Relaxed structures from a DFT study of interstitial C in Sb2Te3 (R-3m)

They can include metastable forms and reference structures, such as a clean host or a free molecule. Learned potentials proposed many of the starting structures, and made any amorphous part.

A periodic cell (CSb20Te30, charge +2), relaxed in r2SCAN+rVV10 with forces of up to 0.15 eV/Å left:
51
Lattice="10.7161 -3.7122 0 -4.2864 2.4748 -10.3073 0 14.8487 0" pbc="T T T"
Te 2.143 6.133 -10.286
Te 6.364 6.12 -10.276
Te -2.115 6.205 -10.257
Te 0.011 9.932 -10.274
Te -2.143 13.667 -10.263
Te 2.31 13.765 -10.247
Te 4.182 2.21 -10.149
C 3.156 0.583 -8.957
Sb 2.134 8.642 -8.375
Sb 6.458 8.59 -8.394
Sb 4.326 12.151 -8.438
Sb 6.562 1.273 -8.291
Sb -2.158 8.702 -8.331
Sb 0.025 12.355 -8.307
Sb -2.296 16.06 -8.31
Sb -0.032 5.105 -8.163
Sb 1.504 1.746 -8.095
Sb 4.242 4.963 -8.06
Te 4.171 0.002 -7.06
Te 2.159 11.123 -6.651
Te -0.038 7.543 -6.596
Te 4.302 7.483 -6.616
Te 6.354 11.118 -6.606
Te -2.124 11.187 -6.629
Te -2.17 3.774 -6.51
Te 6.453 3.759 -6.525
Te -0.151 14.799 -6.531
Te 2.091 4.091 -6.166
Te 6.371 -1.235 -3.805
Te 0.008 2.475 -3.792
Te 8.595 2.411 -3.702
Te 6.462 6.157 -3.717
Te 4.261 9.847 -3.682
Te 8.61 9.884 -3.739
Te 2.168 13.601 -3.731
Te 4.339 2.468 -3.64
Te 2.188 6.264 -3.648
Te 0.017 9.879 -3.648
Sb 8.569 -2.471 -2.125
Sb 0.041 4.952 -2.072
Sb 6.457 8.649 -2.051
Sb 4.258 12.378 -2.075
Sb 2.103 1.239 -1.998
Sb 6.359 1.192 -1.967
Sb 8.583 4.867 -1.994
Sb 0.027 12.376 -1.975
Sb 4.355 4.952 -1.908
Sb 2.105 8.687 -1.906
Te 4.145 0.01 -0.106
Te 0 0.024 -0.038
Te 8.566 7.337 -0.05

A periodic cell (CSb20Te30, charge +3, atomic moments summing to 0.6 μB), relaxed in r2SCAN+rVV10 with forces of up to 0.10 eV/Å left:
51
Lattice="10.7161 -3.7122 0 -4.2864 2.4748 -10.3073 0 14.8487 0" pbc="T T T"
Te 2.189 13.616 -10.247
Sb 6.371 8.661 -8.484
Sb 4.18 12.456 -8.454
Sb -2.164 16.165 -8.454
Sb 2.203 1.32 -8.434
Sb 2.137 8.635 -8.367
Sb 6.437 1.197 -8.296
Sb 0.013 4.943 -8.343
Sb 4.278 5.005 -8.263
Sb -2.177 8.548 -8.335
Sb 0.032 12.265 -8.34
Te 4.251 0.016 -6.662
Te -2.152 3.689 -6.661
Te 2.136 11.146 -6.67
Te 2.127 3.701 -6.639
Te 6.42 3.714 -6.622
Te -0.03 7.432 -6.645
Te 4.268 7.478 -6.641
Te 6.643 11.008 -6.593
Te -2.187 11.372 -6.599
Te -0.267 14.719 -6.568
C -2.19 13.648 -5.955
Te 4.278 9.859 -3.761
Te 6.475 -1.195 -3.707
Te -0.001 2.51 -3.674
Te 4.316 2.458 -3.729
Te 8.598 2.465 -3.706
Te 6.437 6.149 -3.736
Te 2.178 6.155 -3.738
Te 0.021 9.869 -3.723
Te 8.619 9.89 -3.745
Te 2.221 13.574 -3.724
Sb 6.326 8.571 -2.088
Sb 4.277 12.39 -2.083
Sb 8.543 -2.337 -1.964
Sb 2.146 1.253 -2.049
Sb 6.435 1.287 -2.01
Sb 4.296 4.928 -2.003
Sb 0.048 5.007 -2.037
Sb 8.583 4.955 -1.997
Sb 2.132 8.638 -2.04
Sb 0.136 12.264 -1.956
Te 4.312 7.422 -0.076
Te 2.156 11.14 -0.101
Te 0.014 0.022 -0.013
Te 4.301 -0.004 -0.002
Te 8.571 0.016 -0.011
Te 2.154 3.729 0.001
Te 6.426 3.703 -0.005
Te -0.007 7.41 -0.018
Te 8.561 7.439 -0.041
